Calculated properties

Formula; Space group; Case; Theory; Remark; Result; lab value
CuV5; P4/mmm, tetragonal; -; DFT-HSE06; -; density of states within about 0.4 eV of the Fermi energy 0.890 states/eV per atom; -
Ti2Ge; I4/mcm; -; r²SCAN-L; doubtful: the average over energy may be far from the value at the Fermi level itself, and can even change the other way; density of states within about 0.4 eV of the Fermi energy 0.642 states/eV per atom; -
Co2TiP2; P-3m1, trigonal; -; AM05; doubtful: the average over energy may be far from the value at the Fermi level itself, and can even change the other way; density of states within about 0.4 eV of the Fermi energy 0.741 states/eV per atom; -
Ti2C; I41/amd; -; DFT (LDA); -; density of states within about 0.4 eV of the Fermi energy 0.814 states/eV per atom; -
Cd2Pd3Ni3; P-3m1, trigonal; SL with (m, n) = (2, 2); HSE03; doubtful: the run may have ended in a false, metastable or unconverged electronic or spin state; "density of states within about 0.4 eV of the Fermi energy 0.360 states/eV per atom; spin polarization ratio near the Fermi energy -24.62 %; largest local magnetic moment (spin contribution) 0.902 μ_B"; -
AgIn2; P63/mmc; -; DFT-r2SCAN; -; density of states within about 0.4 eV of the Fermi energy 0.335 states/eV per atom; -
PdCoHf2; Amm2, orthorhombic; -; DFT-PBEsol; -; density of states within about 0.4 eV of the Fermi energy 0.718 states/eV per atom; -
HgGeBi2; I-42d, tetragonal; -; DFT-r2SCAN; -; density of states within about 0.4 eV of the Fermi energy 0.213 states/eV per atom; -
NiCoPt4; P4/nmm, tetragonal; -; OFR2; -; "density of states within about 0.4 eV of the Fermi energy 1.077 states/eV per atom; spin polarization ratio near the Fermi energy -36.17 %; largest local magnetic moment (spin contribution) 2.031 μ_B"; -
Ta6WIr5; Cmmm; -; DFT-HSE06; -; density of states within about 0.4 eV of the Fermi energy 0.662 states/eV per atom; -
Nb2HfN; P4/nmm, tetragonal; -; DFT-r2SCAN; -; density of states within about 0.4 eV of the Fermi energy 0.794 states/eV per atom; -
Ga2CuNi3TiHf; P3m1, trigonal; SL with (m, n) = (2, 2); DFT-PBEsol; -; density of states within about 0.4 eV of the Fermi energy 0.561 states/eV per atom; -
GdTi2Ir2; I4/mmm; -; DFT-PBEsol; -; "density of states within about 0.4 eV of the Fermi energy 1.015 states/eV per atom; spin polarization ratio near the Fermi energy -13.68 %; ω_max(Γ) of the simulation cell 301.0 cm^-1; largest local magnetic moment (spin contribution) 7.083 μ_B"; -
Al4IrCu; Pmmn, orthorhombic; SL with (m, n) = (2, 2); DFT-HSE06; -; density of states within about 0.4 eV of the Fermi energy 0.327 states/eV per atom; -
Ir2Ti2Lu; I4/mmm, tetragonal; -; PBEsol+SOC; -; density of states within about 0.4 eV of the Fermi energy 0.817 states/eV per atom; -
D022 tantalum trialuminide; I4/mmm, tetragonal; -; rSCAN; -; density of states within about 0.4 eV of the Fermi energy 0.164 states/eV per atom; -
RuFeP2; Imm2, orthorhombic; -; DFT-HSE06; doubtful: it relaxed to a cell whose proportions differ from the given one's by over 8%; density of states within about 0.4 eV of the Fermi energy 0.289 states/eV per atom; -
NiMnN; P21212, orthorhombic; SL with (m, n) = (2, 2); DFT-r2SCAN; -; "density of states within about 0.4 eV of the Fermi energy 0.516 states/eV per atom; spin polarization ratio near the Fermi energy 0.06 %; largest local magnetic moment (spin contribution) 2.455 μ_B"; -
CuIrRuNb; Pmmm, orthorhombic; -; DFT (LDA); -; density of states within about 0.4 eV of the Fermi energy 0.771 states/eV per atom; -
marcasite osmium dinitride; -; -; PBEsol+SOC; -; density of states within about 0.4 eV of the Fermi energy 0.364 states/eV per atom; -
ScSe2; P4/nmm, tetragonal; -; DFT-r2SCAN; -; density of states within about 0.4 eV of the Fermi energy 0.173 states/eV per atom; -
ordered Zr0.5Ti0.5Te; P-6m2, hexagonal; SL with (m, n) = (1, 1); r²SCAN-L; -; density of states within about 0.4 eV of the Fermi energy 0.437 states/eV per atom; -
MgAgCa2; P21/m, monoclinic; -; r²SCAN+D3(BJ); -; density of states within about 0.4 eV of the Fermi energy 0.713 states/eV per atom; -
Ti6CN2; P-31m, trigonal; -; DFT-HSE06; -; "density of states within about 0.4 eV of the Fermi energy 0.466 states/eV per atom; spin polarization ratio near the Fermi energy 3.40 %; largest local magnetic moment (spin contribution) 0.167 μ_B"; -
TaPtSe4; P-3m1; 1 + 1 superlattice; HSE06+D3(BJ); -; density of states within about 0.4 eV of the Fermi energy 0.245 states/eV per atom; -
LaPtGaN; P4/nmm; -; DFT-PBEsol; -; density of states within about 0.4 eV of the Fermi energy 0.330 states/eV per atom; -
ordered Mo0.5W0.5PtPd; Pmm2, orthorhombic; SL with (m, n) = (2, 2); DFT-PBEsol; -; density of states within about 0.4 eV of the Fermi energy 0.573 states/eV per atom; -
L21 AlCo2Ta; -; -; v2-sregTM; -; "density of states within about 0.4 eV of the Fermi energy 0.249 states/eV per atom; spin polarization ratio near the Fermi energy 94.87 %; largest local magnetic moment (spin contribution) 1.077 μ_B"; ordered moment 0.75 μB (for Co)
WRe4Al; F-43m; -; DFT-r2SCAN; -; density of states within about 0.4 eV of the Fermi energy 0.775 states/eV per atom; -
Zn2Sn2Ge2P2BiAs; P1, triclinic; SL with (m, n) = (1, 1); rSCAN; -; density of states within about 0.4 eV of the Fermi energy 0.117 states/eV per atom; -
CoRhPtW; Pma2, orthorhombic; SL with (m, n) = (2, 2); r²SCAN+rVV10; -; "density of states within about 0.4 eV of the Fermi energy 0.636 states/eV per atom; spin polarization ratio near the Fermi energy -1.48 %; largest local magnetic moment (spin contribution) 1.546 μ_B"; -
Al2ZnAg4Mn; P4/mmm, tetragonal; -; DFT-PBEsol; -; "density of states within about 0.4 eV of the Fermi energy 0.371 states/eV per atom; spin polarization ratio near the Fermi energy -22.75 %; largest local magnetic moment (spin contribution) 3.548 μ_B"; -